DFT results

[SevenNet-l3i5 (machine-learned potential)] GaInBaO4 (Imma, No. 74): formation energy = -1.84 eV per atom
[PET-OMat-S (machine-learned potential)] C14 Co2Ta, biaxially strained by +3.6% in the (10-10) plane, cell otherwise fixed: energy relative to the unstrained cell = 46.56 meV/atom, mean in-plane stress, positive in tension = 15.21 GPa
[HSE06] YAl2GaN4 (Cmmm), on the lattice of ScAl2GaN4: calculated band gap = 3.24 eV
[MS2] CrCo2Ge (Fm-3m), -3% biaxial strain in the (110) plane: density of states within about 0.2 eV of the Fermi level = 0.367 states/eV per atom, mean Fermi velocity = 3.499 10⁵ m/s, spin polarisation near the Fermi level = 99.92 %, largest spin moment on one atom = 1.994 μB, energy relative to the unstrained cell = 33.37 meV/atom, mean in-plane stress, positive in tension = -16.25 GPa
[LDA] Ni5CoSi3 (I-4m2, No. 119): density of states within about 0.2 eV of the Fermi level = 0.446 states/eV per atom
[PBEsol] Mo6Ta (I4/mmm, No. 139): density of states within about 0.2 eV of the Fermi level = 0.494 states/eV per atom
[HSE06] Bi2FeLa6 (P-62m, No. 189): density of states within about 0.2 eV of the Fermi level = 0.512 states/eV per atom, spin polarisation near the Fermi level = 41.61 %, largest spin moment on one atom = 3.030 μB
[mTASK] RuPbO3 (P2_1/m, No. 11), under an applied pressure of 2 GPa: calculated smallest direct gap = 0.826 eV
[LAK] Al4RhRu (Cmmm, No. 65) (remark: doubtful: it includes the strain energy of another functional's geometry): formation energy = -0.77 eV per atom
[rev-vdW-DF2] InYI (P-3m1, No. 164): volume = 32.6 Å³ per atom
[r2SCAN] VYO4 (I4_1/amd, No. 141), biaxial ε_∥ = -1%, (100) plane: volume = 13.1 Å³ per atom; vs experimental value: unstrained VYO4 (I41/amd): volume 13.28 Å³/atom (diffraction)
[SOGGA] Ni13Pd3 (P-6m2, No. 187), under an applied pressure of 2.5 GPa: density of states within about 0.4 eV of the Fermi level = 1.571 states/eV per atom, spin polarisation near the Fermi level = -62.91 %, largest spin moment on one atom = 0.690 μB
[PBEsol] CoO (P63mc) (remark: not the ground state; doubtful): magnetic moment = 0.56 μB per atom
[PBEsol] NbNi2Zn3 (P4/mmm): elastic constant C33 = 178.2 GPa, elastic constant C44 = 126.1 GPa, Poisson's ratio (Hill average) = 0.338, longitudinal speed of sound in a polycrystal = 5.315 km/s, transverse speed of sound in a polycrystal = 2.630 km/s, elastic Debye temperature = 375.5 K
[PBEsol] Al4In2CdLa (P4/mmm, No. 123), uniaxial [110] strain of +3%: density of states within about 0.2 eV of the Fermi level = 0.374 states/eV per atom, energy relative to the unstrained cell = 2.120 meV/atom, uniaxial stress, positive in tension = 1.017 GPa
[SevenNet-l3i5 (machine-learned potential)] Cd4NiIrBa2 (Amm2, No. 38): formation energy = -0.20 eV per atom
[SCC-DFTB+LJ (tight binding)] C14H8S2 (P2_1/c, No. 14), under an applied pressure of 2 GPa: hole mass (harmonic mean over directions) = 4.451 m_e
[r2SCAN] Co6VGe6 (P6/mmm, No. 191): calculated band gap = 0.00 eV
[PBEsol+DMFT] SnMn2V (P4/mmm, No. 123): largest lasting moment of a d shell in the paramagnet = 1.503 μB, largest instantaneous moment of a d shell = 2.446 μB, mass enhancement of the quasiparticles = 3.145
[OFR2] Ti2Ir2Co2ZnGa (P-4m2): magnetic moment = 0.13 μB per atom
[PET-MAD-S 1.6 (machine-learned potential)] GeSnSTe (P4/mmm, No. 123): bulk modulus = 52 GPa
[HSE06] Cd2Ni3Y3N2 (R-3m, No. 166): calculated band gap = 0.00 eV
[PBEsol] KCoO2 (P63/mmc): density = 4.978 g/cm³, mean distance to the nearest neighbour = 2.102 Å, lattice constant a = 2.966 Å, lattice constant c = 11.39 Å, mean distance from the K site to its 6 nearest neighbours = 2.578 Å; vs experimental value: KCoO2 (tetragonal, P4/nmm): density 3.65 g/cm³ (powder, directly measured, not X-ray density)
[r2SCAN+D3(BJ)] Cu2AuS2 (I4/mmm, No. 139): formation energy = -0.16 eV per atom
[GAM] TiZrTaSe6 (P3m1), -1.5% biaxial strain in the (0001) plane: density of states within about 0.2 eV of the Fermi level = 0.397 states/eV per atom
[r2SCAN] Ta2HfC (Cmmm, No. 65), ordered Cmmm structure with 44% unlike-atom pairs: density = 14.44 g/cm³, mean distance to the nearest neighbour = 2.185 Å, lattice constant a = 4.666 Å, lattice constant b = 8.855 Å, lattice constant c = 6.147 Å
[r2SCAN] Zn5SeTe4 (I-4, No. 82): volume = 27.3 Å³ per atom
[r2SCAN] Al2Au5Y (I4/mmm, No. 139): density of states within about 0.2 eV of the Fermi level = 0.351 states/eV per atom
[PBEsol] AlB2-type CrB2, biaxially strained by +2% in the (0001) plane, cell otherwise fixed: magnetic moment = 0.23 μB per atom
[HSE06] Al4Fe3Ru (P4/mmm, No. 123) (remark: doubtful: it relaxed to a cell whose proportions differ from the given one's by over 8%): formation energy = -0.35 eV per atom
[r2SCAN] MgAuP (P63/mmc), at 4 GPa: density of states within about 0.2 eV of the Fermi level = 0.144 states/eV per atom
[revTPSS] PtPdTa6 (Pm-3, No. 200): formation energy = -0.28 eV per atom